| Compound | Space group | Case | experiment | Method | Remark | Result |
|---|---|---|---|---|---|---|
| ordered Sn₀.₂₅Ge₀.₇₅ | P3m1 | biaxially strained by +0.5% in the (112̄0) plane | - | r²SCAN | - | unit-cell edge length a 4.174 Å; lattice parameter c 6.917 Å; volumetric mass density 5.375 g/cm^3; ⟨d_NN⟩ 2.521 Å; shortest Ge–X distance (X in the first shell) 2.479 Å; maximum first-shell Ge–neighbour separation r_max 2.672 Å |
| gallium bismuthide (GaBi) | P4/mmm | - | - | PET-MAD-S 1.6 (machine-learned potential) | - | heat of formation 0.24 eV per atom |
| Zn₅S₂SeTe₂ | C222 | - | - | DFT-LDA | - | average volume per atom 22.6 Å^3/atom |
| TiNb₅W₂C₄ | Pm | - | - | AM05 | - | computed E_g 0.00 eV |
| La₂Ru₃Fe₃Si₄ | P2/m | - | - | GGA-PBE | - | magnetization M 0.35 μB/atom |
| Ge₂BiSbSe₅ | Cm | - | - | PET-OMat-S (machine-learned potential) | - | average volume per atom 28.0 Å^3/atom |
| cubic perovskite lead hafnate | - | at p = 3 GPa | - | GLLB-SC | - | electron effective mass m* 0.33 m_0 |
| AuTe₂Cl | Cmcm | at p = 2 GPa | AuTe2Cl (Cmcm) at ambient pressure: volume = 26.16 Å³/atom (diffraction) | GGA-PBEsol | - | average volume per atom 25.1 Å^3/atom |
| TiSn₂S₃Se₃ | Cm | - | - | HSE | - | computed E_g 0.75 eV |
| ordered Cd₀.₅Hg₀.₅Se | P4̄m2 | biaxially strained by -3% in the (001) plane | - | PET-OMat-S (machine-learned potential) | - | frequency of the lowest Γ-point optical mode (negative values denote imaginary frequencies) 25.34 cm^-1 |
| Co₃Fe | Pm3̄m | - | - | SevenNet-l3i5 (machine-learned potential) | - | aggregate compressional wave velocity V_P 6.008 km/s; polycrystalline shear wave velocity 2.934 km/s; elastic Debye temperature θ_D 439.0 K |
| TaReS₄ | P6̄m2 | - | - | optB88-vdW | - | frequency of the lowest Γ-point optical mode (negative values denote imaginary frequencies) 28.72 cm^-1 |
| sodium silicide (NaSi) | C2/c | biaxially strained by +2.4% in the (001) plane | - | GGA-PBE | - | reciprocal of the direction-averaged inverse hole effective mass 0.794 m_0 |
| NbSTe | P3̄m1 | - | - | PBE+D3(BJ) | - | average volume per atom 21.8 Å^3/atom |
| Ge3Si3N8 | P-6 | +1.5% biaxial strain in the (0001) plane | - | PET-OMat-S+D3(BJ) (machine-learned potential) | - | average volume per atom 11.7 Å^3/atom |
| t-zirconia | - | under uniaxial strain of +2% in the [100] direction, other dimensions fixed | - | GGA-PBEsol | - | ⟨d_NN⟩ 2.082 Å; shortest O–X distance (X in the first shell) 2.075 Å; maximum first-shell O–neighbour separation r_max 2.095 Å |
| 6H-silicon carbide | P6₃mc | biaxially strained by +1.2% in the (112̄0) plane | unstrained SiC (6H, P63mc): band gap = 3.0 eV (UV-Vis-NIR transmission) | PBE0@PBE | - | computed E_g 3.47 eV |
| Zr3VC4 | Pm-3m | -2% biaxial strain in the (110) plane | - | DFT-LDA | - | mean density of states in a window of roughly ±0.2 eV centred on E_F 0.326 states/eV per atom; energy difference ΔE with respect to the unstrained lattice 16.91 meV per atom; half-trace of the in-plane stress tensor (compression negative) -12.06 GPa |
| MnTiO₂Br₂ | Pmm2 | - | - | rev-vdW-DF2 | - | heat of formation -1.97 eV per atom |
| iron diantimonide (FeSb₂) | Pnnm | biaxially strained by -2.25% in the (010) plane | - | GGA-PBEsol | - | maximum first-shell Sb–neighbour separation r_max 2.519 Å; ε_⊥ (normal to the (010) plane) 0.916 % |
| Hf₂NbTiO₈ | P4̄2m | (001) biaxial strain, ε_∥ = +1.5%, ε_⊥ = 0 | - | SevenNet-0 (machine-learned potential) | - | energy difference ΔE with respect to the unstrained lattice 6.769 meV per atom; half-trace of the in-plane stress tensor (compression negative) 6.471 GPa |
| cubic cesium tin bromide | Pm3̄m | +2% uniaxial strain parallel to [110] | - | PBE+D3(BJ) | - | reciprocal of the direction-averaged inverse hole effective mass 0.053 m_0; energy difference ΔE with respect to the unstrained lattice 0.820 meV per atom; uniaxial stress σ (positive in tension) 0.346 GPa |
| cubic gallium nitride | - | biaxially strained by -1.2% in the (001) plane | unstrained GaN (zincblende, F-43m): band gap = 3.23 eV (298 K) | GW (G0W0@PBE) | - | computed E_g 2.98 eV |
| ZrTiMoN3 | P3m1 | - | - | GGA-PBEsol | - | average volume per atom 10.3 Å^3/atom |
| orthorhombic yttrium orthoaluminate | - | - | - | r²SCAN | doubtful: it includes the strain energy of another functional's geometry | total energy with respect to the R32 structure -269.8 meV per atom |
| In3Ga2P5 | I-4m2 | +1.2% uniaxial strain along [100] | - | HSE03 | - | computed lowest direct band-gap energy E_dir 1.308 eV |
| BaSr₂Hf₃O₉ | P3̄m1 | - | - | GGA-PBEsol | doubtful | heat of formation -3.39 eV per atom |
| AgHgN | P-6m2 | - | - | DFT-LDA | doubtful: the cell is unstable against strain in DFT | second-order elastic constant C11 99.97 GPa; second-order elastic constant C12 131.5 GPa; second-order elastic constant C13 61.25 GPa; second-order elastic constant C33 287.6 GPa; second-order elastic constant C44 10.24 GPa |
| LiPd₂FeO₄ | C2/m | (010) biaxial strain, ε_∥ = +3%, ε_⊥ = 0 | - | GGA-PBEsol | - | magnetization M 0.28 μB/atom |
| NbTi₃O₈ | P2/m | biaxially strained by +0.5% in the (010) plane | - | GGA-PBEsol | doubtful | mean density of states in a window of roughly ±0.4 eV centred on E_F 0.318 states/eV per atom |
| hcp Rh | P63/mmc | at 6 GPa | Rh (Fm-3m) at ambient pressure: volume = 13.75 Å³/atom (diffraction) | GFN1-xTB (tight binding) | - | average volume per atom 14.0 Å^3/atom |
| CuAlF₄ | R3̄m | - | - | GGA-PBE | - | volumetric mass density 4.204 g/cm^3; ⟨d_NN⟩ 1.998 Å; unit-cell edge length a 3.620 Å; lattice parameter c 17.38 Å; ⟨d_NN⟩ (Al site, 8-fold coordination) 2.042 Å |